Simulation summary

Calculations on Pb2GeSiO8 (Cmm2) (under biaxial strain of +0.5% in the (010) plane) with DFT-PBEsol yield a calculated band gap of 0.0 eV. With PET-OMat-S (machine-learned potential), we obtain for HfTiNb2N4 (P2/m) (-1% uniaxial strain along [001]) a volume of 11 Å³ per atom. With GLLB-SC, we obtain for ScInGa2O6 (R3) (ordered R3 structure with 75% unlike-atom pairs) a calculated band gap of 5.1 eV. With PBE+D3(BJ), we obtain for lanthanum diiodide (I4/mmm) a lattice constant a of 3.901 Å, a lattice constant c of 13.69 Å, a density of 6.259 g/cm³ and a mean distance to the nearest neighbour of 3.339 Å. Measurements on LaI2 (I4/mmm) find a = 3.922, c = 13.97 Å (diffraction). With MACE-MPA-0 (machine-learned potential), we obtain for strontium germanate (R32) (P = 10 GPa) a lowest optical phonon at the zone centre (negative if imaginary) of -62.92 cm⁻¹. Calculations on MoReP2Cl2 (P-6m2) (P = 4 GPa) with DFT (LDA) yield a volume of 15 Å³ per atom. With PET-OMat-S (machine-learned potential), we obtain for ZrTi6PtSi8 (Pm) (uniaxial strain ∥ [001]: +2.25%) a volume of 15 Å³ per atom. Calculations on RbVRe2O8 (P-3m1) with PBE+U yield a lattice constant a of 5.857 Å and a lattice constant c of 7.742 Å. With DFT-PBEsol, we obtain for Li2TaNbO6 (R3) (ordered R3 structure with 77% unlike-atom pairs) an energy relative to the R3 order with 100% unlike pairs of 53.92 meV/atom. With r2SCAN+SOC, we obtain for Ta2Mo2SeTe7 (Pm) (under biaxial strain of +1.5% in the (001) plane) a density of states within about 0.4 eV of the Fermi level of 0.425 states/eV per atom. With PET-OMat-S (machine-learned potential), we obtain for WPI (P-6m2) (remark: doubtful: it includes the strain energy of another functional's geometry) a formation energy of 0.4 eV per atom. Calculations on LaTiCoAu (Amm2) with DFT-PBEsol yield a volume of 19 Å³ per atom. Calculations on Fe2PtNi2 (R-3m) with MACE-MPA-0 (machine-learned potential) yield a lowest optical phonon at the zone centre (negative if imaginary) of 54.58 cm⁻¹. Calculations on Zr2Al3C4 (P63/mmc) (-1% biaxial strain in the (11-20) plane) with SevenNet-l3i5 (machine-learned potential) yield an energy relative to the unstrained cell of 2.838 meV/atom and a mean in-plane stress, positive in tension of -3.786 GPa. With DFT-PBE, we obtain for Cu2ScGaO4 (P-3m1) a lowest optical phonon at the zone centre (negative if imaginary) of 52.38 cm⁻¹. Calculations on zincblende SnGe with revTPSS yield a volume of 29 Å³ per atom. With DFT-PBEsol, we obtain for La2FeAlO6 (Fm-3m) (remark: doubtful) a spin polarisation near the Fermi level of -99.99 %. Calculations on WMoSe2Te2 (P3m1) (uniaxial ε_[11-20] = +1.5%, ε_⊥ = 0) with rev-vdW-DF2 yield a mean distance to the nearest neighbour of 2.613 Å, a shortest distance from W to its first shell of neighbours of 2.561 Å and a longest distance from W to its first shell of neighbours of 2.733 Å. Calculations on Cd5HgS6 (Cm) (under biaxial strain of +1% in the (001) plane) with AM05 yield a calculated band gap of 0.9 eV. With DFT-PBE, we obtain for Hf4MnPb2 (I4/mcm) a formation energy of -0.1 eV per atom. With DFT-PBE, we obtain for NbCrSi (P-62m) (-0.8% uniaxial strain along [11-20]) a lattice constant a of 6.634 Å, a lattice constant c of 3.327 Å, a density of 6.827 g/cm³, a mean distance to the nearest neighbour of 2.476 Å, a shortest distance from Cr to its first shell of neighbours of 2.360 Å and a longest distance from Cr to its first shell of neighbours of 2.922 Å. In experiments on unstrained NbCrSi (Fe2P type, P-62m), a = 6.598, c = 3.359 Å (X-ray diffraction) and the density is 6.6 g/cm³ (direct density measurement). Calculations on rhombohedral Bi2Se3 (R-3m) with DFT (LDA) yield a formation energy of -0.4 eV per atom. As measured, it has a formation enthalpy of -145.5 kJ/mol (298.15 K, selected average of experimental determinations). With DFT-PBEsol, we obtain for NaHgSb (P63/mmc) (remark: doubtful) an elastic constant C44 of 6.33 GPa, a Poisson's ratio (Hill average) of 0.293, a longitudinal speed of sound in a polycrystal of 2.589 km/s, a transverse speed of sound in a polycrystal of 1.399 km/s and an elastic Debye temperature of 152.2 K. With HSE06@PBE, we obtain for monoclinic ZrO2 (P21/c) a calculated smallest direct gap of 5.628 eV. Experimentally, it has a smallest direct gap of 5.3 eV (monoclinic, electron energy loss spectroscopy).